DFT results

At the MACE-MPA-0 (machine-learned potential) level, trigonal Hg2ZnSe3 (space group P3m1, trigonal) shows a formation energy per atom of -0.35 eV/atom.
At the PBE level, tetragonal Sr2RuSnO6 (space group I4/m, tetragonal) ([001] axis strained uniaxially by +0.8%) shows a magnetization M of 0.20 Bohr magnetons per atom.
According to HSE06@PBE, monoclinic MgCd2ZnO4 (space group Cm, monoclinic) (under an applied pressure of 20 GPa) has a calculated direct gap E_g,dir of 2.234 eV.
At the optB88-vdW level, tetragonal LiSr4Mg (space group I422, tetragonal) (+3% (100) biaxial strain) shows a calculated VBM–CBM gap of 0.00 eV.
According to HSE06@PBE, orthorhombic PbHfSi2O8 (space group Imm2, orthorhombic) has a calculated VBM–CBM gap of 3.18 eV.
According to BLYP, tetragonal CoZnTe2 (space group P-4m2, tetragonal) (-1.5% (001) biaxial strain) (remark: doubtful: so small a gap may close between the k-points) has a calculated VBM–CBM gap of 0.10 eV.
According to MACE-MPA-0 (machine-learned potential), rhombohedral ZrNbCSi (space group R3m, rhombohedral) has an elastic stiffness constant C44 of 64.08 GPa, a Poisson's ratio (Hill) of 0.318, a polycrystalline P-wave velocity of 6.143 km s⁻¹, a S-wave velocity of the polycrystalline material of 3.177 km s⁻¹ and a θ_D from the mean sound velocity of 426.3 K.
According to PBE, rhombohedral Al8P7N (space group R3m, rhombohedral) has a formation energy per atom of -0.59 eV/atom.
At the PBEsol level, monoclinic SnPtSe4 (space group P2/m, monoclinic) (under an applied pressure of 6 GPa) shows a calculated VBM–CBM gap of 0.00 eV.
According to r2SCAN, NbW3Se8 (space group Pmm2) (-3% biaxial strain in the (010) plane, other dimensions held) has a calculated VBM–CBM gap of 0.00 eV.
According to PET-OMat-S (machine-learned potential), PtFe (space group Pm-3m) (remark: not the ground state) has an average volume per atom of 14.2 A^3/atom. Measurements on PtFe (P4/mmm) find a volume of 13.70 Å³/atom (diffraction).
At the HSE06 level, high quartz (silicon(IV) oxide) shows a calculated VBM–CBM gap of 7.28 eV. In experiments on SiO2 (quartz, P3121), the band gap is 9.0 eV (approximate).
At the MACE-MPA-0 (machine-learned potential) level, monoclinic TiVO4 (space group Pc, monoclinic) ([001] axis strained uniaxially by +1.5%) shows an average volume per atom of 10.7 A^3/atom.
According to PBEsol, orthorhombic BaSrZr2O6 (space group Amm2, orthorhombic) has an effective mass of electrons of 0.54 m0.
At the vdW-DF-cx level, NiGe2 (space group Cmce) shows a calculated VBM–CBM gap of 0.00 eV.
At the PBE level, trigonal BaAlSiH (space group P3m1, trigonal) (+1% (0001) biaxial strain) (remark: without LO-TO splitting) shows a highest-frequency Γ mode without LO–TO splitting of 1245 cm⁻¹.
At the PW91 level, hexagonal Ir2Cu3Al3 (space group P-6m2, hexagonal) shows a N(E) within ~0.2 eV of E_F of 0.417 states/eV per atom.
According to PBEsol, trigonal Mg3Zn2CdS3Se3 (space group P31m, trigonal) has a lowest optical phonon frequency at Γ (imaginary shown as negative) of 60.93 cm⁻¹, an average high-frequency dielectric constant of 5.585 and a direction-averaged n(0) of 2.363.
According to MACE-MPA-0 (machine-learned potential), MgAgAs-type LuAuSn (under an applied pressure of 3 GPa) has an average volume per atom of 23.7 A^3/atom. Measurements on LuAuSn (F-43m) at ambient pressure find a volume of 23.58 Å³/atom (diffraction).
According to PBE, vacancy-ordered double perovskite dicesium tin hexaiodide has an average volume per atom of 48.5 A^3/atom. Experimentally, it has a volume of 43.67 Å³/atom (293 K, diffraction).
According to PBEsol, cubic Na2KVF6 (space group Fm-3m, cubic) has an average volume per atom of 16.4 A^3/atom.
According to PBE, tetragonal MnAlPb (space group P4/nmm, tetragonal) has a magnetization M of 0.79 Bohr magnetons per atom.
At the PBE level, tetragonal Ba4CaSn5O15 (space group P4/mmm, tetragonal) (remark: doubtful: it includes the strain energy of another functional's geometry) shows a formation energy per atom of -2.11 eV/atom.
At the PET-OMat-S (machine-learned potential) level, triclinic AlGa3As2Sb2 (space group P1, triclinic) (ordered, space group P1, 46% unlike pairs) shows a compression modulus of 52 GPa.
At the PBEsol level, rutile tin(IV) oxide (+2% [001] uniaxial strain, lateral dimensions fixed) shows a lowest optical phonon frequency at Γ (imaginary shown as negative) of 117.6 cm⁻¹.
According to revPBE, tetragonal PbSrTi2O6 (space group P4/mmm, tetragonal) (under an applied pressure of 20 GPa) (remark: doubtful) has an effective mass of electrons of 0.59 m0.
According to PBE, rhombohedral NdLa (space group R-3m, rhombohedral) (-0.75% (0001) biaxial strain) has a N(E) within ~0.2 eV of E_F of 2.689 states/eV per atom, a ⟨v_F⟩ of 2.057 10⁵ m/s, a spin polarization near the Fermi level of 50.22 %, a maximum local spin moment of 3.292 μ_B, an energy relative to the unstrained structure of 0.736 meV per atom and an average in-plane stress (tensile positive) of -0.401 GPa.
At the revPBE level, Tl2N2O3S3 (space group Pm) shows a calculated direct gap E_g,dir of 1.216 eV.
According to WC, TiW3CN3 (space group P3m1) (remark: doubtful: it includes the strain energy of another functional's geometry) has a formation energy per atom of -0.58 eV/atom.
At the PET-OMat-S (machine-learned potential) level, rhombohedral Mg2SnGeO6 (space group R3, rhombohedral) (applied [1-100]–[0001] shear of +2.25%) shows an energy relative to the unstrained structure of 1.145 meV per atom and a tangential stress of 1.482 GPa.
At the PET-MAD-S 1.6 (machine-learned potential) level, orthorhombic ordered Zr0.5Ti0.5O2 (space group Pmn21, orthorhombic) (-1% (001) biaxial strain) shows an energy relative to the unstrained structure of 1.098 meV per atom and an average in-plane stress (tensile positive) of -0.930 GPa.
According to LDA, rhombohedral NiBrI (space group R3m, rhombohedral) (+3% (0001) biaxial strain) has a magnetization M of 0.00 Bohr magnetons per atom.